DFT results

HSE06 predicts that Nb2Mo2VCr3C4 (I4mm) has a formation energy of 0.0 eV per atom.
HSEsol predicts that BaNiGa (P-6m2) has a density of states within about 0.2 eV of the Fermi level of 0.839 states/eV per atom and a mean Fermi velocity of 3.654 10⁵ m/s.
r²SCAN gives MgP4 (P21/c) a lattice constant a of 5.164 Å, a lattice constant b of 5.094 Å, a lattice constant c of 7.545 Å, a density of 2.509 g/cm³, a mean distance to the nearest neighbour of 2.264 Å and a β of the conventional cell of 98.75 °. Measurements on it find a = 5.144, b = 5.085, c = 7.526 Å (on the paper's own axes) and a density of 2.56 g/cm³ (CdP4 type, powder, directly measured density).
PBEsol predicts that Fe5Al4Si (P4/mmm) ((110)-plane biaxial strain: +3%, cell clamped out of plane) has a computed band gap of 0.0 eV.
r²SCAN gives VWPd2 (Cmmm) a volume of 15 Å³ per atom.
PBEsol gives SrRhCoP2 (I-4m2) a bulk modulus of 95 GPa.
r²SCAN predicts that hcp K has a volume of 76 Å³ per atom. Experimentally, K (Im-3m) has a volume of 75.62 Å³/atom (diffraction).
LAK gives HfCuAg (I4mm) a density of states within about 0.2 eV of the Fermi level of 0.602 states/eV per atom and a mean Fermi velocity of 2.777 10⁵ m/s.
HISS predicts that Nb4AlC2P (P-6m2) has a computed band gap of 0.0 eV.
r²SCAN gives HfPd2Ag (P4/mmm) a density of 12.38 g/cm³, a mean distance to the nearest neighbour of 2.797 Å, a lattice constant a of 4.417 Å, a lattice constant c of 3.433 Å and a mean distance from the Hf site to its 12 nearest neighbours of 2.906 Å.
rVV10 gives α-oxygen (O) (P = 4.5 GPa) a lowest optical phonon at the zone centre (negative if imaginary) of 196.4 cm⁻¹.
r²SCAN predicts that SrZrCu2Zn2 (P-3m1) (on the lattice of SrZrPt2Zn2) has a computed band gap of 0.0 eV.
LDA predicts that Cs2HgF5 (P4/mmm) has a formation energy of -2.4 eV per atom.
PBEsol gives SrAl2 (P6/mmm) a density of 3.056 g/cm³, a mean distance to the nearest neighbour of 2.909 Å, a lattice constant a of 4.627 Å and a mean distance from the Al site to its 3 nearest neighbours of 2.672 Å. In experiments on SrAl2 (orthorhombic, Imma), the density is 3.12 g/cm³.
r²SCAN gives Cs2La2ZnCdTe6 (Amm2) a lowest optical phonon at the zone centre (negative if imaginary) of 22.20 cm⁻¹, a mean electronic relative permittivity of 5.625 and a long-wavelength refractive index (mean over directions) of 2.372.
PET-OMat-S (machine-learned potential) predicts that Rh3Zn2In (P4/mmm) has a volume of 15 Å³ per atom.
PET-OMat-S (machine-learned potential) gives Ti4Co3Cu (Pmmm) a bulk modulus of 150 GPa.
optB88-vdW gives WMoSi2C4 (P3m1) (uniaxial [0001] strain of +2%) a density of states within about 0.2 eV of the Fermi level of 0.433 states/eV per atom, an energy relative to the unstrained cell of 5.912 meV/atom and a uniaxial stress, positive in tension of 8.057 GPa.
PBEsol predicts that Cd2Al2O5 (Ima2) (remark: without LO-TO splitting) has a highest zone-center phonon of 794 cm⁻¹.
r²SCAN gives NaCuHgHfSSe3 (P1) a hole mass (harmonic mean over directions) of 1.541 m_e.
SevenNet-0 (machine-learned potential) predicts that ZrRuNiSi2 (I-4m2) (remark: without LO-TO splitting) has a highest zone-center phonon of 475 cm⁻¹.
LDA predicts that Mg2HgZn3S6 (P3m1) has a volume of 21 Å³ per atom.
HISS predicts that HfAlC2 (P4/mmm) has an elastic Debye temperature of 515.3 K.
r²SCAN gives NiAs-type BaO (remark: without LO-TO splitting) a highest zone-center phonon of 432 cm⁻¹. In the lab, BaO (Fm-3m) shows a highest zone-centre phonon of 146 cm⁻¹ (infrared TO mode).